formula & space group & case & experimental value & functional & remark & net magnetization [μB per atom] \\
\hline
Mn$_2$BiAs & P$\bar{6}$m2 & - & - & DFT (PBEsol) & - & 1.5 \\
Fe$_3$Co$_2$Pd & P4/mmm & - & - & DFT (PBE) & - & 2.0 \\
MnCoPtNi & - & (110) film, about 8 Å thick (on the ordered crystal's own axes), with W for the outermost Mn & - & AM05 & - & 0.8 \\
Heusler MnNi$_2$Sb(110) surface & Fm$\bar{3}$m & 4.2 Å film & - & WC & - & 1.2 \\
ordered Hf$_{0.5}$Zr$_{0.25}$Ti$_{0.25}$Cl$_3$ & P$\bar{3}$1m & - & - & DFT-LDA & doubtful: the k-mesh, or the interpolation on it, may be too coarse & 0.0 \\
Fe$_2$CoCu(110) surface & Pmmm & 4.2 Å film & - & DFT (PBEsol) & - & 1.9 \\
Fe2B & I4/mcm & (101) surface, 8.0 Å film & - & r2SCAN meta-GGA & - & 1.6 \\
Mn$_3$FeRu$_2$As$_3$ & Amm2 & - & - & PBE+rVV10L & - & 1.4 \\
tetragonal Fe$_2$As(100) surface & P4/nmm & 7.3 Å film & - & DFT (PBE) & - & 1.6 \\
CaCo$_2$As$_2$(101) surface & I4/mmm & 3.7 Å film & - & DFT (PBEsol) & - & 0.0 \\
NiCu & - & slab cut parallel to the (11$\bar{2}$0) plane, about 7 Å thick ({110} on the underlying cubic axes), with Ag for the outermost Cu & - & DFT (PBEsol) & - & 0.2 \\
ordered MnSi$_{0.5}$Ge$_{0.5}$ & P2$_1$ & - & MnSi0.5Ge0.5 (alloy, B20 cubic chiral, P213): saturation moment per atom 0.5 μB (high-field magnetization) & DFT (PBE) & - & 0.5 \\